DFT results

We ran TM on ordered Hg0.5Zn0.5S (space group #33) (remark: doubtful: it includes the strain energy of another functional's geometry) and found that its formation enthalpy is -0.4 eV per atom.

When MgZn3O4 (space group I4/mmm) is calculated with PBEsol, the formation enthalpy is -1.7 eV per atom.

When RbMn2Cr3S8 (space group #8) is calculated with PBEsol, the formation enthalpy is -0.8 eV per atom.

We ran WC on potassium hexafluorogermanate (K2GeF6) (space group #164) (remark: doubtful: it includes the strain energy of another functional's geometry) and found that its formation enthalpy is -2.7 eV per atom. In experiments on K2GeF6 (P-3m1), the formation enthalpy is -2603 kJ/mol (at 298 K, by solution calorimetry).